* YGeSbTe₄ [Pnma]: r2SCAN theoretical band gap 0.55 eV
* Ga₂TeSe [P6₃mc]: r2SCAN+D4 bulk modulus 27 GPa
* Nb₃TeBr₃Cl₄ [P3m1]: r2SCAN+D4 average volume per atom 26.6 Å^3/atom
* Sr3Ta2O8 [C2/c]: Boltzmann equation in r2SCAN Wigner coherence term as a fraction of the total lattice thermal conductivity at room temperature (r2SCAN, Boltzmann transport) 10.00 %, r2SCAN Boltzmann-transport lattice thermal conductivity anisotropy (highest/lowest direction) at room temperature 1.24, lowest principal lattice thermal conductivity at room temperature from the phonon Boltzmann equation with r2SCAN force constants 3.59 W/(m K), mean relative spectral width of the phonon modes at room temperature from Boltzmann transport theory at the r²SCAN level 2.50 %, isotropic average of the lattice thermal conductivity at room temperature at the r2SCAN level 4 W/(m K)
* AsTe₂ [P2₁/c], temperature: 900, bands: hse06, carriers: electrons, doping: 19: AMSET without the carriers' screening of phonons (r2SCAN's bands fitted to HSE06's, with spin-orbit coupling) n-type carrier mobility at 900 K computed with AMSET 11 cm2/V·s, AMSET-calculated n-type mobility at 900 K along the axis with the second-highest mobility 13 cm2/V·s, fraction of electron scattering due to polar phonons in the pure crystal at 900 K 86 %, electron POP scattering rate at 900 K (undoped crystal) 139.2 per ps, μn from AMSET at 900 K and 10¹⁹ electrons/cm³ 10 cm2/V·s, electron conductivity σn at 900 K (10¹⁹ electrons/cm³, AMSET) 16 S/cm
* α-GeTe, (011̄5) facet: r2SCAN E_surf 0.22 J m⁻²
* titanium carbide (Ti₈C₅) [R3̄m]: r2SCAN logarithmic average phonon frequency ω_log 38.9 meV, λ⟨ω²⟩ (r2SCAN) 399 meV²
* MoBO3 [P63/m]: r2SCAN+U (remark: without scattering by spins) κph,a (300 K, r2SCAN+U BTE) 23.45 W/(m K), lattice contribution to the thermal conductivity along b at room temperature (Peierls–Boltzmann equation, r2SCAN with a Hubbard U correction) 23.45 W/(m K), κph ∥ c (300 K, BTE, r2SCAN with Hubbard U) 36.18 W/(m K), maximum directional κL at room temperature from the r2SCAN+U phonon Boltzmann transport equation 36.18 W/(m K), r2SCAN+U BTE mean phonon thermal conductivity at room temperature neglecting phonon-isotope scattering 29.78 W/(m K)
* Ca4MgAl10C10 [C2/m]: a fit to the RPA's screening (on r2SCAN's bands) inverse screening length 1.33 Å⁻¹
* AgBi₃ intermetallic [R3̄m]: r2SCAN+rVV10 magnetic moment 0.00 μB per atom
* BeGeN2 [Pna21]: TASK theoretical band gap 4.76 eV [experiment: BeGeN2 (Pmc21): band gap 4.9 eV (powder, diffuse reflectance)]
* YScO₂(O₂) [Cm]: r2SCAN average volume per atom 11.7 Å^3/atom
* MgSi₁₁C₁₁ [P3m1]: PBEsol G 172 GPa, E-modulus 402 GPa
* Na₃AsTe₃ [P2₁3]: r2SCAN+rVV10 magnetic moment 0.00 μB per atom
* BeZnSn2As4 [I-4]: ensemble Monte Carlo (on r2SCAN's valleys corrected by HSE06) electron drift velocity at 100 kV/cm 0.67 10⁷ cm/s
* SnPo [Fm3̄m]: r2SCAN+rVV10 bulk modulus 46 GPa